Calculated properties

1. ZrPt3B (Pm-3m): rSCAN theoretical energy band gap 0.00 eV
2. TiSn (P6/mmm): PBEsol+DMFT theoretical energy band gap 0.00 eV
3. CsRbAuBi (Ama2): HSE06 theoretical energy band gap 1.34 eV
4. SnClI (C2/m): HLE17 theoretical energy band gap 3.00 eV
5. Ca2RhNiZn (Cm): SOGGA11 theoretical energy band gap 0.00 eV
6. ScCuMnGe2 (I-4m2), lattice parameters set to YCuMnGe2 values: r2SCAN theoretical energy band gap 0.00 eV
7. CaHf2Pt3 (P4/mmm): WC theoretical energy band gap 0.00 eV
8. Al2TeSe4 (I4/m), -1% uniaxial strain along [110]: GW (G0W0@HSE06) theoretical energy band gap 2.74 eV
9. In4GaAlP6 (P3m1): MN15 theoretical energy band gap 2.95 eV
10. ordered SnS1.5Te0.5 (C2/m): rVV10 theoretical energy band gap 0.23 eV
11. NaLiAu2Pb2Te4 (P2), -1% uniaxial strain along [100]: HSE06 theoretical energy band gap 1.34 eV
12. Ba4Zn2BiAsSb2 (Pm): MS0 theoretical energy band gap 0.34 eV
13. BaTiNb2O8 (P-3m1), uniaxially strained by -1.5% along [11-20]: vdW-DF3-opt2 theoretical energy band gap 2.97 eV
14. antifluorite K2O: PBE0-1/3 theoretical energy band gap 4.55 eV
15. Cs2AgAlCl6 (Fm-3m): M08-SO theoretical energy band gap 6.70 eV
16. TaW2MoP4 (Amm2): HSE12s theoretical energy band gap 0.00 eV
17. Ba2HgO2Cl2 (C2/m): GW (G0W0@PBE) theoretical energy band gap 5.30 eV
18. LaNi2Ga2 (I4/mmm): HSE06 theoretical energy band gap 0.00 eV
19. In3As2N (I-4m2): PBEsol theoretical energy band gap 0.00 eV
20. Ni3PdCd8 (Pm-3m), on the lattice of Ni3PdIn8: LDA (VWN) theoretical energy band gap 0.00 eV
21. Zr3Co (Cmcm), sheared by +2.25% between the [010] and [001] axes: HSE06 theoretical energy band gap 0.00 eV
22. TiCu2Al (P6_3/mmc): PBEsol+SOC theoretical energy band gap 0.00 eV
23. wurtzite AlP (P6_3mc): DD-RSH-CAM theoretical energy band gap 2.75 eV [experiment: AlP (F-43m): band gap 2.45 eV (300 K, indirect)]
24. L10 AuCu, uniaxially strained by +2% along [110]: HSE06 (remark: doubtful: it relaxed to a cell whose proportions differ from the given one's by over 8%) theoretical energy band gap 0.00 eV
25. Ti3AlC2 (P6_3/mmc): HISS theoretical energy band gap 0.00 eV [experiment: band gap 0 eV (MAX phase, a metal, no gap)]
26. chalcopyrite MgSiAs2, biaxial ε_∥ = +3%, (001) plane: r2SCAN theoretical energy band gap 1.29 eV [experiment: unstrained MgSiAs2 (I-42d): band gap 1.83 eV]
27. InSbTe2Se (P2_1/m): HSE06+D3(BJ) theoretical energy band gap 0.17 eV
28. TiIn (P4/mmm), lattice parameters set to TiAl values: PBEsol theoretical energy band gap 0.00 eV
29. IrCo2AlGa2 (I4mm): PBEsol+DMFT theoretical energy band gap 0.00 eV
30. Ba3As2 (P-3m1): LAK theoretical energy band gap 0.73 eV
31. Sn2PtSSe5 (P3m1), pressurized to 4 GPa: B3LYP theoretical energy band gap 0.72 eV
32. ScMnPb (P63/mmc): HISS theoretical energy band gap 0.00 eV